Q: What does r2SCAN+rVV10 give for a sheet of WSeTe (space group R3m) (1 layer) (remark: doubtful: it includes the strain energy of another functional's geometry)?
A: The heat of formation is -0.2 eV atom⁻¹.

Q: What does PBEsol+D3 give for rhombohedral SbI3 (space group R-3) (remark: doubtful: it includes the strain energy of another functional's geometry)?
A: The heat of formation is -0.7 eV atom⁻¹.
In experiments on it, the formation enthalpy is -100.4 kJ/mol (298 K).

Task: estimate the SevenNet-0 (machine-learned potential) result for a 2D sheet of Ge₂Al₂S₅ (space group P3̄m1) (1L) (remark: doubtful: it includes the strain energy of another functional's geometry).
Answer: heat of formation -0.6 eV atom⁻¹

Q: What does PBEsol give for Hf₂SnGeSi₂N₈ (space group Pm) (remark: doubtful)?
A: The heat of formation is -0.8 eV atom⁻¹.